Computed values

At the DFT (PBEsol) level, Ruddlesden-Popper strontium orthotitanate (space group I4/mmm, tetragonal) (+1.5% equibiaxial strain in (110), other strain components zero) shows an energy relative to the unstrained cell of 5.516 meV/atom and a mean in-plane stress, positive in tension of 4.538 GPa. According to r2SCAN meta-GGA, Sc2GeTe (space group P63/mmc) (+1.2% uniaxial strain along [11-20]) has a mean transverse strain of -0.316 %. According to DFT (PBEsol), Au3Ga2 (space group P-3m1, trigonal) has a density of 13.19 g/cm³, a lattice constant a of 4.369 Å, a lattice constant c of 5.560 Å and a mean distance from the Au site to its first shell of neighbours of 2.907 Å. At the r2SCAN meta-GGA level, Ba2SrB2O6 (space group R-3m) shows a volume of 15.0 Å³/atom. According to r2SCAN meta-GGA, Ga2AlNAs2 (space group Cm, monoclinic) has a lattice constant a of 12.37 Å, a lattice constant b of 3.740 Å, a lattice constant c of 5.199 Å, a density of 5.018 g/cm³, a mean distance to the nearest neighbour of 2.111 Å and a mean distance from Al to its nearest neighbour of 1.878 Å. At the HSE06+D3(BJ) level, MoSbBi (space group I4/mmm, tetragonal) (at 1 gigapascals) shows a density of states within about 0.2 eV of the Fermi level of 0.424 states/eV per atom. According to HSE06 hybrid DFT, Sr2NaLaIr (space group P4/mmm, tetragonal) has a density of states within about 0.2 eV of the Fermi level of 0.511 states/eV per atom, a shear modulus (Hill average) of 15.64 GPa, a Young's modulus (Hill average) of 39.89 GPa, an elastic constant C11 of 47.34 GPa, an elastic constant C12 of 11.00 GPa and an elastic constant C13 of 18.10 GPa. At the DFT-LDA level, scandium oxide (space group Pbcn, orthorhombic) shows a computed smallest direct gap of 3.600 eV. In experiments on Sc2O3 (Ia-3), the band gap is 6.0 eV (approximate). At the r2SCAN meta-GGA level, La4Ni4As2SbP (space group Imm2, orthorhombic) shows a computed band gap of 0.00 eV. At the MACE-MPA-0 (machine-learned potential) level, RhCu3Al4 (space group P4/mmm, tetragonal) shows a formation energy of -0.41 eV/atom. At the ωB97X level, ordered Rb2S0.5Se0.5 (space group R-3m, rhombohedral) (at the lattice parameters of K4SSe) shows a computed band gap of 7.11 eV. According to r2SCAN meta-GGA, NaCl-type magnesium selenide (-2.25% strain applied along the [111] axis) has a lattice constant a of 5.441 Å, a density of 4.260 g/cm³, a mean distance to the nearest neighbour of 2.721 Å, a shortest distance from Se to its first shell of neighbours of 2.721 Å, a longest distance from Se to its first shell of neighbours of 2.721 Å and a mean transverse strain of 0.497 %. In experiments on unstrained MgSe (NaCl type, Fm-3m), a = 5.451 Å. In experiments on unstrained MgSe (rock salt, Fm-3m), the density is 4.21 g/cm³. According to SevenNet-0 (machine-learned potential), BaMnP (space group P4/nmm, tetragonal) has a lowest optical phonon at the zone centre (negative if imaginary) of 51.34 cm⁻¹. At the HSE03 level, Zn3Se2Te (space group Imm2) shows a computed band gap of 1.89 eV. According to DFT (PBEsol), zinc-blende aluminum phosphide (space group F-43m, cubic) (-1.5% (111) biaxial strain) has a long-wavelength refractive index (mean over directions) of 2.880 and a birefringence (extraordinary less ordinary index) of 0.024. Measurements on unstrained AlP (zincblende, F-43m) find a refractive index of 3 (at 500 nm). According to r2SCAN meta-GGA, BaAg2SiSe4 (space group I-42m) has a formation energy of -0.93 eV/atom. At the WC level, Ag2CuIn (space group P4/mmm, tetragonal) shows a density of states within about 0.2 eV of the Fermi level of 0.293 states/eV per atom and a mean Fermi velocity of 11.49 10⁵ m/s. At the DFT-LDA level, In3Ga2N4As (space group R3m, rhombohedral) (+1.5% strain applied along the [0001] axis) shows a density of states within about 0.2 eV of the Fermi level of 0.037 states/eV per atom. At the GW (G0W0@r2SCAN) level, CdSnGeZnS4 (space group Pm, monoclinic) (remark: doubtful: differences from other cells or methods may come from unequal k-meshes, smearings or other settings) shows a computed smallest direct gap of 1.754 eV. According to MACE-MPA-0+D3(BJ) (machine-learned potential), selenium dioxide (space group P42/mbc, tetragonal) (-2% (001) biaxial strain) has a volume of 14.3 Å³/atom. In the lab, unstrained SeO2 (P42/mbc) shows a volume of 14.65 Å³/atom (173 K, diffraction). At the HSE06 hybrid DFT level, Cd5ZnSeS3Te2 (space group Cm, monoclinic) shows a mean distance from Se to its 4 nearest neighbours of 2.668 Å and a mean distance from S to its 4 nearest neighbours of 2.557 Å. According to PBEsol+DMFT, TaRu5 (space group Cmmm, orthorhombic) has a largest lasting moment of a d shell in the paramagnet of 0.142 μB, a largest instantaneous moment of a d shell of 1.579 μB and a mass enhancement of the quasiparticles of 1.197. At the DFT (PBEsol) level, Ga2Al3N5 (space group Imm2) shows a longitudinal speed of sound in a polycrystal of 8.834 km/s, a transverse speed of sound in a polycrystal of 5.037 km/s and an elastic Debye temperature of 753.0 K. At the PET-OMAD-S (machine-learned potential) level, ordered Mg0.5Hg0.5Te (space group P3m1, trigonal) shows an elastic constant C44 of 8.90 GPa, a Poisson's ratio (Hill average) of 0.370, a longitudinal speed of sound in a polycrystal of 2.973 km/s, a transverse speed of sound in a polycrystal of 1.351 km/s and an elastic Debye temperature of 140.0 K. According to PET-OMat-S (machine-learned potential), ordered GaAs0.8Sb0.2 (space group I-4m2, tetragonal) has a bulk modulus of 56 GPa. At the HSE06+D3(BJ) level, Ta3NbS8 (space group R-3m) (on the lattice of Ta3NbSe8) shows a lowest optical phonon at the zone centre (negative if imaginary) of 85.12 cm⁻¹. At the DFT (PBEsol) level, Ba2SrSc (space group P4mm, tetragonal) shows a bulk modulus of 14 GPa. At the SevenNet-0 (machine-learned potential) level, Ti3V3MoW2Co3 (space group Imm2, orthorhombic) shows a formation energy of -0.20 eV/atom. According to HSE06 hybrid DFT, L12 Ni3Pd has a bulk modulus of 131 GPa. According to SevenNet-0 (machine-learned potential), NaLi2Bi (space group Immm, orthorhombic) has a volume of 21.6 Å³/atom. According to HSE06 hybrid DFT, MgCu2SnSe3Te (space group Cm, monoclinic) has a computed smallest direct gap of 0.945 eV and a hole mass (harmonic mean over directions) of 0.303 m_e. At the PET-MAD-S 1.6 (machine-learned potential) level, ordered Ba0.25Ca0.75Ge2 (space group R32, rhombohedral) (-3% strain applied along the [0001] axis) shows a volume of 24.5 Å³/atom.